1. BaMgLaBiO₅ [Imm2, no. 44]: HSE06 density 7.193 g/cm³, mean distance to the nearest neighbour 2.269 Å, lattice constant a 3.853 Å, lattice constant b 5.974 Å, lattice constant c 11.82 Å, mean distance from La to its 7 nearest neighbours 2.474 Å
2. Pb₄Cd₃TeS₂Se₄ [Cm, no. 8]: PBEsol density 7.539 g/cm³, mean distance to the nearest neighbour 2.783 Å, lattice constant a 13.17 Å, lattice constant b 5.924 Å, lattice constant c 9.600 Å, β of the conventional cell 100.2 °
3. Cs₂Li₂SiO₄ [P1̄, no. 2]: r²SCAN density 4.296 g/cm³, mean distance to the nearest neighbour 1.998 Å, lattice constant a 5.558 Å, lattice constant b 5.753 Å, lattice constant c 9.294 Å, mean distance from Cs to its 5 nearest neighbours 3.088 Å [experimental value: a = 5.581 Å (powder, Guinier-Simon X-ray diffraction, on the paper's own axes)]
4. Mg₆Zr₃Sc₅ [Amm2, no. 38]: r²SCAN density 3.273 g/cm³, mean distance to the nearest neighbour 3.130 Å, lattice constant a 4.578 Å, lattice constant b 4.598 Å, lattice constant c 31.05 Å, mean distance from Zr to its 12 nearest neighbours 3.202 Å
5. Mg₄HfZr₃Cu₃AgIn₄ [R3m, no. 160]: r²SCAN density 7.038 g/cm³, mean distance to the nearest neighbour 2.879 Å, lattice constant a 9.555 Å, lattice constant c 11.70 Å, mean distance from Hf to its 14 nearest neighbours 3.092 Å, mean distance from Zr to its 14 nearest neighbours 3.130 Å
6. Mg₄SiGeO₈ [F4̄3m, no. 216]: HSE06 density 3.994 g/cm³, mean distance to the nearest neighbour 1.810 Å, lattice constant a 8.153 Å, mean distance from Si to its 4 nearest neighbours 1.671 Å, mean distance from Ge to its 4 nearest neighbours 1.767 Å
7. ZnHg4S2Se3 [F222]: r²SCAN density 7.276 g/cm³, mean distance to the nearest neighbour 2.565 Å, mean distance from Zn to its 4 nearest neighbours 2.394 Å
8. LiAl5S4Se4 [P-42m]: HSE06 density 3.052 g/cm³, mean distance to the nearest neighbour 2.307 Å, lattice constant a 5.298 Å, lattice constant c 11.36 Å, mean distance from Al to its 4 nearest neighbours 2.348 Å
9. Ti₄TaNb₃Te₄ [I4mm, no. 107]: r²SCAN+D3(BJ) density 7.668 g/cm³, mean distance to the nearest neighbour 2.822 Å, lattice constant a 4.893 Å, lattice constant c 21.01 Å, mean distance from Nb to its 14 nearest neighbours 3.069 Å, mean distance from Ta to its 14 nearest neighbours 3.068 Å
10. NbV₃Mo₂Si₄ [Amm2, no. 38]: r²SCAN density 6.554 g/cm³, mean distance to the nearest neighbour 2.446 Å, lattice constant a 3.324 Å, lattice constant b 9.087 Å, lattice constant c 9.227 Å, mean distance from Nb to its 6 nearest neighbours 2.597 Å
11. Pb3ZnSTeSe2 [Amm2]: PBEsol density 7.469 g/cm³, mean distance to the nearest neighbour 2.693 Å, lattice constant a 4.313 Å, lattice constant b 11.70 Å, lattice constant c 8.850 Å, mean distance from Te to its nearest neighbour 2.650 Å
12. ordered TiSe₀.₅S₂.₅ [Pm, no. 6]: HSE06+D3 density 3.647 g/cm³, mean distance to the nearest neighbour 2.265 Å, lattice constant a 4.966 Å, lattice constant b 3.403 Å, lattice constant c 9.091 Å, β of the conventional cell 96.77 °